Formula & Space group & System & Theory & Atomic volume [Å3/atom] & experimental value \\
\hline
C15 ScCo2 & - & spin-unpolarized & r²SCAN & 13.0 & ScCo2 (Fd-3m): volume 13.63 Å³/atom (diffraction) \\
ScHfSb & #129 & - & r²SCAN & 22.8 & - \\